| Crystal | Symmetry | System | Method | Remark | Result | experiment |
|---|---|---|---|---|---|---|
| WHfTe4 | Cm | - | DFT-HSE06 | doubtful: it includes the strain energy of another functional's geometry | ΔH_f -0.36 eV/atom | - |
| monoclinic HfCu8In3 | No. 8 | Sn-for-In substitution (Sn_In) (next to 12 Cu, 3 Hf and 1 In), 1 out of 9 | DFT-HSE06 | - | substitution energy 0.35 eV | - |
| rhombohedral lanthanum gallium oxide | No. 167 | Sc-for-Ga substitution (Sc_Ga), 1 out of 6 | DFT-PBEsol | - | theoretical width of the largest electronic gap close to E_F 3.933 eV; theoretical energy gap between occupied and unoccupied states 3.933 eV | undoped LaGaO3 (orthorhombic perovskite, Pnma): band gap 4.4 eV |
| A15 Nb3Pt | - | - | DFT (LDA) | - | electronic DOS in a window of about ±0.4 eV centered on the Fermi energy 1.120 states/eV per atom | - |
| rhombohedral Ti2WNb2C5 | No. 160 | neutral Ti monovacancy (V_Ti) (site 2 of 2), 40-atom simulation cell, with respect to the elemental phases | DFT-HSE06 | doubtful: it includes the strain energy of another functional's geometry | E_form 7.34 eV | - |
| (10-11) rhombohedral Pt6Ga8Si surface | No. 148 | thickness t = 11.7 Å | PET-MAD-S 1.6 (machine-learned potential) | - | E_surf 1.26 J m-2 | - |
| tetragonal CaAuCuGe2 | No. 119 | neutral Cu monovacancy (V_Cu), 25 atoms/cell | DFT-HSE06 | - | electronic DOS in a window of about ±0.4 eV centered on the Fermi energy 0.292 states/eV per atom | - |
| TlNiO3 | Pnma | (001) surface, 7.8 Å film | HISS | - | magnetic moment 0.20 μB per atom | - |
| L12 Fe3Ga | No. 221 | - | HSE03 | - | volume per atom 13.0 A^3/atom | volume 12.45 Å³/atom (diffraction) |
| rhombohedral Ag9PdCu6 | No. 160 | dopant pair: middle | DFT-PBEsol | doubtful | electronic DOS in a window of about ±0.4 eV centered on the Fermi energy 0.265 states/eV per atom | - |
| orthorhombic Ca3Sn5 | No. 63 | - | DFT-r2SCAN | - | Debye temperature from elastic constants 211.2 K | - |
| (100) tetragonal V2Co2Au surface | No. 127 | thickness t = 10.2 Å | DFT-r2SCAN | - | WF 4.22 eV | - |
| rhombohedral Ni6Zn8Ga | No. 148 | - | PET-OMat-S (machine-learned potential) | - | volume per atom 14.0 A^3/atom | - |
| hexagonal V3S4 (trivanadium tetrasulfide) | No. 176 | W-for-vanadium substitution (W_V), 1 out of 12 | DFT-r2SCAN | - | electronic DOS in a window of about ±0.4 eV centered on the Fermi energy 0.450 states/eV per atom | - |
| (10-10) hexagonal Pd5Zn surface | No. 189 | thickness t = 8.2 Å | DFT-r2SCAN | - | E_surf 1.79 J m-2 | - |
| CrGaSe3 | P21/m | - | DFT-r2SCAN | - | magnetic moment 0.60 μB per atom | - |